S<sub>2</sub>ScTl (P6<sub>3</sub>/mmc), sheared by +1.8% between the [0001] and [1-100] axes by DFT-PBEsol -> computed energy gap 0.72 eV [measured: unstrained S2ScTl (P63/mmc): band gap = 1.51 eV (optical)]
InKPd (F-43m), at a pressure of 3 GPa by DFT-PBE -> DOS near E<sub>F</sub> (about ±0.2 eV) 0.512 states/eV per atom
BiScAl2O6 (I-42m) by DFT-PBEsol -> harmonic mean of the directional hole effective masses 0.979 m_0
HNSr<sub>2</sub> (R-3m) by PET-MAD-S 1.6 (machine-learned potential) -> E<sub>f</sub> -0.78 eV per atom
SnO2 (R32) by DFT-PBE -> ρ<sub>calc</sub> 3.105 g cm⁻³, ⟨d<sub>NN</sub>⟩ 1.960 Å, cell parameter a 9.490 Å, c 9.300 Å, mean bond length between the Sn site and its 4 nearest neighbours 1.963 Å [measured: SnO2 (cassiterite, P42/mnm): density = 7 g/cm³ (synthetic)]
SiTi (Cmmm), (001) in-plane biaxial strain of +2.25%, no out-of-plane cell relaxation by DFT-PBEsol -> lowest optical phonon frequency at Γ (imaginary shown as negative) 130.7 cm⁻¹
cubic BaO<sub>3</sub>Sn, uniaxial strain ε = -0.75% along [110] by LAK -> computed lowest direct bandgap 2.529 eV [measured: unstrained BaO3Sn (cubic perovskite, Pm-3m): smallest direct gap = 3.57 eV (single crystal, 300 K, STEM-EELS)]
AgInOS (R3m) by DFT-PBEsol -> atomic volume 16.0 Å³/atom
PbSnO3 (P4mm), on the lattice of PbTiO3 by DFT-PBEsol -> static dielectric constant κ 111.6 [measured: unstrained PbSnO3 (phase not stated): static permittivity = 12 (ceramic, 293 K, at 1 MHz, high dielectric loss)]
WNbS3Te (P-6m2), -2.4% uniaxial strain along [11-20] by PBE+D3(BJ) -> atomic volume 19.1 Å³/atom
CFe<sub>3</sub> (Pnma), ε<sub>biax</sub> = +1.5% in the (100) plane by DFT-PBEsol (remark: doubtful) -> lattice strain perpendicular to the (100) planes -1.119 %
GeSb<sub>2</sub>Se<sub>4</sub>, 2D sheet by HSE06@PBE (remark: doubtful) -> valence band maximum below the vacuum level 5.07 eV
AsW (I4<sub>1</sub>md) by r2SCAN+rVV10 -> DOS near E<sub>F</sub> (about ±0.2 eV) 0.580 states/eV per atom, average band velocity magnitude at E<sub>F</sub> 4.341 10⁵ m/s
CaMn<sub>2</sub>Pb<sub>2</sub> (I4/mmm), magnetic moments reversed on every other (110) plane by DFT-PBE -> atomic volume 25.0 Å³/atom
CuILi<sub>2</sub>S<sub>3</sub>Te (Cm) by DFT-PBE -> bulk modulus B 27 GPa
GaInMgO<sub>4</sub> (R3m) by CHGNet 0.3.0 (machine-learned potential) (remark: without LO-TO splitting) -> maximum zone-center phonon frequency (no LO-TO splitting) 565 cm⁻¹
AsRbSZn<sub>2</sub> (I-4m2) by DFT-PBE (remark: doubtful: the gap is so narrow that the bands may be crossed or inverted) -> computed energy gap 0.11 eV
AgHgIn<sub>6</sub> (P-6m2), ε<sub>biax</sub> = -1.5% in the (0001) plane by DFT-PBEsol -> DOS near E<sub>F</sub> (about ±0.2 eV) 0.418 states/eV per atom, strain-induced change in total energy 2.929 meV/atom, direction-averaged in-plane stress σ<sub>ip</sub> (positive for tension) -1.144 GPa
Zr2CoAuSn2 (R3m) by MACE-MPA-0 (machine-learned potential) -> elastic constant C<sub>44</sub> 59.44 GPa, Poisson's ratio (Voigt–Reuss–Hill average) 0.305, isotropic aggregate V<sub>P</sub> 4.710 km/s, v<sub>t</sub> (polycrystal) 2.496 km/s, Debye temperature from elastic wave velocities 300.5 K
Nb3MoO8 (Cmmm) by DFT (LDA) -> net magnetic moment μ 0.00 μB/atom
Al<sub>2</sub>AsP (P3m1), uniaxial strain ε = +2% along [0001] by DFT (LDA) -> atomic volume 21.4 Å³/atom
BiIn (P4/nmm), uniaxial strain ε = -1.2% along [001] by PET-OMat-S (machine-learned potential) (remark: without LO-TO splitting) -> maximum zone-center phonon frequency (no LO-TO splitting) 122 cm⁻¹
Ge<sub>2</sub>Si<sub>4</sub>W<sub>3</sub> (I4/mmm), ε<sub>biax</sub> = +0.75% in the (001) plane by DFT-PBEsol -> lattice strain perpendicular to the (001) planes -0.288 %
Hf<sub>2</sub>O<sub>9</sub>Sr<sub>3</sub>Zr (P4/mmm), ε<sub>biax</sub> = +3% in the (001) plane by DFT-PBEsol -> strain-induced change in total energy 28.11 meV/atom, direction-averaged in-plane stress σ<sub>ip</sub> (positive for tension) 10.38 GPa
CdHg<sub>2</sub>Te<sub>3</sub> (Imm2) by DFT-PBEsol -> cell parameter a 4.611 Å, cell length b 13.81 Å, c 6.498 Å, ρ<sub>calc</sub> 7.195 g cm⁻³, ⟨d<sub>NN</sub>⟩ 2.816 Å, shortest Te–neighbor distance in the first coordination shell 2.813 Å
Ge<sub>4</sub>N<sub>8</sub>SiSn (R3m) by DFT-PBEsol -> atomic volume 10.2 Å³/atom
BiO<sub>2</sub>Y<sub>2</sub> (I4/mmm), ε<sub>biax</sub> = -0.75% in the (001) plane by DFT (LDA) -> atomic volume 18.8 Å³/atom
NbS<sub>8</sub>W<sub>3</sub>, 2D sheet, uniaxially strained by -1.2% along a shortest lattice vector by DFT-PBE -> DOS near E<sub>F</sub> (about ±0.2 eV) 0.328 states/eV per atom
Al<sub>2</sub>Ni (Immm), ε<sub>biax</sub> = -2.4% in the (001) plane by DFT-PBE -> largest Ni–ligand distance in the first coordination shell 2.842 Å, lattice strain perpendicular to the (001) planes 3.212 %
CdFe<sub>4</sub>GeMn<sub>2</sub> (R-3m) by DFT-PBEsol (remark: doubtful: it includes the strain energy of another functional's geometry) -> E<sub>f</sub> 0.21 eV per atom
As<sub>3</sub>In<sub>4</sub>Sb (P-43m) by DFT-PBEsol -> cell parameter a 6.202 Å, ρ<sub>calc</sub> 5.609 g cm⁻³, ⟨d<sub>NN</sub>⟩ 2.672 Å
AlN (Fm-3m), (110) in-plane biaxial strain of -4.5%, no out-of-plane cell relaxation by CHGNet 0.3.0 (machine-learned potential) -> strain-induced change in total energy 73.60 meV/atom, direction-averaged in-plane stress σ<sub>ip</sub> (positive for tension) -34.16 GPa